compound & symmetry & case & functional & remark & result & experiment \\
\hline
cubic Al₄NP₃ & P4̄3m, no. 215 & - & DFT-r2SCAN & - & E_f -0.77 eV/atom & - \\
cubic MoReV₂ & F4̄3m, no. 216 & - & DFT-PBEsol & - & E_f -0.24 eV/atom & - \\
InGeS & P4/nmm & - & MACE-MPA-0 (machine-learned potential) & without LO-TO splitting & highest optical phonon frequency at Γ 181 1/cm & - \\
Cd2HgZnS4 & Amm2 & - & PBEsol0 & - & computed minimum direct band gap 2.280 eV & - \\
tetragonal AuIn₂Ti & P4/mmm, no. 123 & - & rev-vdW-DF2 & - & average volume per atom 19.4 Å³ per atom & - \\
monoclinic Ge₄S₄SeSn₂Te & Cm, no. 8 & -1.5% biaxial strain in the (001) plane & PET-MAD-S 1.6 (machine-learned potential) & doubtful: it relaxed to a cell whose proportions differ from the given one's by over 8% & average volume per atom 24.1 Å³ per atom & - \\
CuAl3Ga2O8 & Imm2 & - & PBEsol+D3(BJ) & - & formation energy referenced to the F4̄3m phases of CuGa₅O₈ and CuAl₅O₈ 27.12 meV atom⁻¹ & - \\
orthorhombic GeInLa₂ & Amm2, no. 38 & - & DFT-r2SCAN & - & λ 0.568; conduction-electron mean free path at 300 K 2.170 nm & - \\
monoclinic C₃Cd₂N₆Zn & C2/m, no. 12 & - & DD-RSH-CAM & - & computed bandgap 4.61 eV & - \\
tetragonal BeCu₂SiTe₄ & I4̄2m, no. 121 & - & DFT-r2SCAN & - & unit cell dimension a 5.810 angstrom; cell length c 11.90 angstrom; crystallographic density Dx 5.578 g/cm3; avg. NN distance rNN 2.515 angstrom & - \\
monoclinic Si₃Sn & C2/m, no. 12 & - & r²SCAN+rVV10 & - & average volume per atom 23.2 Å³ per atom & - \\
rhombohedral Ga₆InP₇ & R3m, no. 160 & - & PET-OMAD-S (machine-learned potential) & - & lowest optical-branch frequency at the BZ center (negative for an imaginary mode) 36.87 1/cm & - \\
rhombohedral H₆K₂O₆Si & R3̄, no. 148 & - & DFT-PBEsol & without LO-TO splitting & highest optical phonon frequency at Γ 3355 1/cm & - \\
PtGe2 & Pnnm & - & DFT-PBEsol & - & DOS within ~0.2 eV of EF 0.360 states/eV per atom; unscreened plasma energy averaged over polarisation directions 4.317 eV; direction-averaged ρλ 17.09 10⁻¹⁶ Ω m² & - \\
2H delafossite silver aluminate & - & -1.5% biaxial strain in the (11-20) plane & DFT-r2SCAN & without LO-TO splitting & highest optical phonon frequency at Γ 829 1/cm & unstrained AgAlO2 (3-layer polytype, R-3m): highest zone-centre phonon = 711 cm⁻¹ (powder, Raman) \\
monoclinic Ge₄HfNb₂Ta₂Zr₃ & C2, no. 5 & - & DFT-HSE06 & - & DOS within ~0.4 eV of EF 0.390 states/eV per atom; formation energy referenced to the Immm phases of Zr₂TaNbGe₂ and Hf₂TaNbGe₂ 0.202 meV atom⁻¹ & - \\
V4B2SnGe & P-6m2 & - & PET-MAD-S 1.6 (machine-learned potential) & without LO-TO splitting & highest optical phonon frequency at Γ 643 1/cm & - \\
hexagonal BaClHO & P6₃mc, no. 186 & on the lattice of BaHOBr & DFT-PBEsol & - & lowest optical-branch frequency at the BZ center (negative for an imaginary mode) 21.41 1/cm; average electronic part of the relative permittivity 2.762; directionally averaged long-wavelength refractive index 1.662; refractive index difference ne − no -0.034 & - \\
Pt4AlGa3Ge4 & P-43m & +2% uniaxial strain along [001], other dimensions held & DFT-PBEsol & - & DOS within ~0.4 eV of EF 0.318 states/eV per atom; strain-induced change in total energy 3.360 meV atom⁻¹; uniaxial stress σ (positive in tension) 3.073 GPa & - \\
GaSeI & C2/m & - & r²SCAN+D3(BJ) & - & average volume per atom 31.9 Å³ per atom & - \\
tetragonal AlN₂Sc & P4/mmm, no. 123 & at 6 GPa & DFT-PBEsol & - & lowest optical-branch frequency at the BZ center (negative for an imaginary mode) 219.8 1/cm & - \\
rhombohedral Al₂B₄Hf₃ & R32, no. 155 & +0.8% uniaxial strain along [1-100] & DFT-HSE06 & - & average volume per atom 12.4 Å³ per atom & - \\
trigonal cadmium selenide & P3₂21, no. 154 & - & vdW-DF3-opt1 & - & average volume per atom 24.5 Å³ per atom & CdSe (P63mc): volume = 28.05 Å³/atom (diffraction) \\
Ba4PI4Br & C2/m & -0.8% biaxial strain in the (100) plane & PET-OMat-S (machine-learned potential) & - & average volume per atom 47.4 Å³ per atom & - \\